DFT results

Within GW (G₀W₀@PBE), cubic perovskite strontium titanium oxide is found to have a calculated band gap of 3.4 eV. In experiments on it, the band gap is 3.3 eV (perovskite).